BAl2P2As [Imm2], (100) surface, 5.5 Å film by PBE+D3(BJ) -> EA 5.12 eV
4H-ZnSe(10-10) surface [P6_3mc], film thickness 3.4 Å by GGA-PBEsol -> EA 3.65 eV; vs lab value: ZnSe (F-43m): electron affinity 4.09 eV (approximate value)
rhombohedral LuScSbBi(11-20) surface [R3m], film thickness 4.3 Å by GGA-PBE -> EA 3.90 eV
SbOBr, isolated sheet by LDA -> EA 5.33 eV
tetragonal CdTeMoO6 [P-42_1m], isolated sheet, 2L by HSE06@PBE -> EA 4.33 eV
GaS [R-3m], sheet, 3 layers by rVV10 -> EA 4.48 eV
ZrSe3 [P21/m], sheet, 1 layer by r2SCAN+rVV10 -> EA 5.04 eV
trigonal AlGaP2(11-20) surface [P3m1], film thickness 5.8 Å by HSE06@PBE -> EA 4.32 eV
rhombohedral GeSb2Se2Te2 [R3m], isolated sheet, 1-layer-thick film by GGA-PBEsol (remark: doubtful) -> EA 4.80 eV
MgSiN2, film with its surfaces parallel to the (110) planes, ~10 Å thick, indexed on the ordered crystal's axes, outermost Mg replaced by Ge by HSE06@PBE -> EA 2.87 eV
rutile GeO2(110) surface, film thickness 12.5 Å by HSE06@PBE -> EA 6.06 eV
rhombohedral NaYS2(11-20) surface [R-3m], film thickness 6.0 Å by GGA-PBE -> EA 2.86 eV
trigonal Si2CGe(11-20) surface [P3m1], film thickness 6.8 Å by GGA-PBE -> EA 4.41 eV
monoclinic In2Ga2As3Sb(010) surface [Cm], film thickness 10.6 Å by GGA-PBEsol -> EA 4.16 eV
WSTe, sheet by r2SCAN+D3(BJ) (remark: doubtful) -> EA 4.54 eV
GeTe, film with its surfaces parallel to the (11-20) planes, with a thickness of about 13 Å by LDA -> EA 4.37 eV
rhombohedral Ca2NF(11-20) surface [R-3m], film thickness 3.5 Å by GGA-PBE -> EA 1.85 eV
tetragonal Sc2GaAlN4(110) surface [P4/mmm], film thickness 4.3 Å by GGA-PBEsol -> EA 3.26 eV
MgZnCl4, isolated sheet by GGA-PBEsol -> EA 3.25 eV
rhombohedral InGaS3(10-10) surface [R32], film thickness 3.7 Å by PBE+D4 -> EA 4.40 eV
orthorhombic GaAl4Sb5(100) surface [Imm2], film thickness 6.5 Å by GGA-PBEsol -> EA 4.93 eV
Pb4SnSe5 [I4/mmm], (100) surface, 4.3 Å film by GGA-PBE -> EA 3.13 eV
CdTe(110) surface, film thickness 16.1 Å by GGA-PBE -> EA 4.02 eV; vs lab value: CdTe (zinc blende, F-43m): electron affinity 4.28 eV (300 K)
orthorhombic Hg4ZnTe5(100) surface [Imm2], film thickness 6.7 Å by optB88-vdW -> EA 3.75 eV
tetragonal Li4NH(001) surface [I4_1/a], film thickness 12.3 Å by PBE0@PBE -> EA 1.02 eV
monoclinic Cd3ZnO4(010) surface [C2/m], film thickness 4.9 Å by PBE0 -> EA 4.17 eV
tetragonal ZnCd3Se4 [I-42m], isolated sheet, 2L by rVV10 -> EA 4.68 eV
monoclinic BiSb3SeTe5(010) surface [Cm], film thickness 6.4 Å by GGA-PBE -> EA 4.57 eV
cubic SnS2(001) surface [Fd-3m], film thickness 10.4 Å by revTPSS -> EA 4.95 eV; vs lab value: SnS2 (2H polytype, hexagonal layered, P-3m1): electron affinity 4.16 eV (single crystal, (001) face, 300 K, IPES and XPS secondary electron cut-off)
trigonal MgCdZnO3(11-20) surface [P3m1], film thickness 4.7 Å by GGA-PBE -> EA 4.24 eV
monoclinic SnGeSe4 [P2/m], isolated sheet, 2L by PBE+D3(BJ) -> EA 5.44 eV
orthorhombic WMoO6 [Pmn2_1], isolated sheet, 2L by LDA -> EA 7.75 eV